GFN1-xTB (tight binding) run on ordered Sb₀.₅As₂.₅Ga₂ (#8) (remark: without LO-TO splitting) finished: highest optical phonon frequency at Γ = 244 cm^-1
MACE-MPA-0+D3(BJ) (machine-learned potential) run on ZnSnO₂ (#99) (remark: without LO-TO splitting) finished: highest optical phonon frequency at Γ = 532 cm^-1
PET-OMat-S (machine-learned potential) run on SrMnP₂ (#129) (remark: not the ground state; without LO-TO splitting) finished: highest optical phonon frequency at Γ = 388 cm^-1
PET-MAD-S 1.6 (machine-learned potential) run on La₅Sb₃ (#193) (remark: without LO-TO splitting) finished: highest optical phonon frequency at Γ = 131 cm^-1
PET-OMat-S (machine-learned potential) run on ordered Si₀.₅Ge₀.₅ (#164), -3% uniaxial deformation along [0001] (remark: without LO-TO splitting) finished: highest optical phonon frequency at Γ = 485 cm^-1; vs observed: Si0.5Ge0.5 (diamond-type random alloy, Fd-3m): highest zone-centre phonon 490 cm⁻¹ (film, 300 K, Raman scattering)
MACE-MPA-0 (machine-learned potential) run on TiVO₄ (#26) (remark: without LO-TO splitting) finished: highest optical phonon frequency at Γ = 878 cm^-1
LDA run on ZrS₂, isolated sheet, ε_biax = -1% in plane (remark: without LO-TO splitting) finished: highest optical phonon frequency at Γ = 358 cm^-1
PET-OMat-S+D3(BJ) (machine-learned potential) run on Sb₂STe₂ (#160), pressurized to 6 GPa (remark: without LO-TO splitting) finished: highest optical phonon frequency at Γ = 208 cm^-1
PET-OMAD-S (machine-learned potential) run on half-Heusler NbCoSb (#216), +2.4% biaxial strain in (001), no Poisson relaxation (remark: without LO-TO splitting) finished: highest optical phonon frequency at Γ = 202 cm^-1
SevenNet-l3i5 (machine-learned potential) run on LaLuGa₂S₆ (#123) (remark: without LO-TO splitting) finished: highest optical phonon frequency at Γ = 378 cm^-1
r²SCAN run on corderoite (Hg3S2Cl2) (I213), at 4 GPa (remark: without LO-TO splitting) finished: highest optical phonon frequency at Γ = 316 cm^-1
MACE-MPA-0+D3(BJ) (machine-learned potential) run on orthorhombic ZnSb (Pbca), -2% uniaxial strain along [100] (remark: without LO-TO splitting) finished: highest optical phonon frequency at Γ = 198 cm^-1; vs observed: unstrained ZnSb (orthorhombic, Pbca): highest zone-centre phonon 195 cm⁻¹ (single crystal, infrared reflectivity)